Computed values

Calculations on orthorhombic Gd2NiSi2 (Amm2) with DFT-r2SCAN yield a formation energy from the elements of -0.79 eV atom⁻¹.

Calculations on orthorhombic Mg2TcO4 (Imma) with DFT-HSE06 yield a formation energy from the elements of -2.30 eV atom⁻¹.

Calculations on orthorhombic silver aluminum telluride (Pna21) with DFT-r2SCAN yield a formation energy from the elements of -0.43 eV atom⁻¹.

Calculations on monoclinic erbium chloride (C2/m) with vdW-DF3-opt2 yield a formation energy from the elements of -2.48 eV atom⁻¹. Measurements on ErCl3 (C2/m) find a formation enthalpy of -996.9 kJ/mol, or -2.583 eV/atom (powder, average of published experimental values).

With DFT-PBE, we obtain for trigonal ZrTaS3 (P-31m) a formation energy from the elements of -1.27 eV atom⁻¹.

With r²SCAN+rVV10, we obtain for KPd3Br7 (R3) a formation energy from the elements of -0.56 eV atom⁻¹.

With DFT-HSE06, we obtain for triclinic Zn2Hf3Ta2O13 (P1) a formation energy from the elements of -2.92 eV atom⁻¹.

With DFT-r2SCAN, we obtain for orthorhombic KAg2F6 (Aea2) a formation energy from the elements of -1.67 eV atom⁻¹.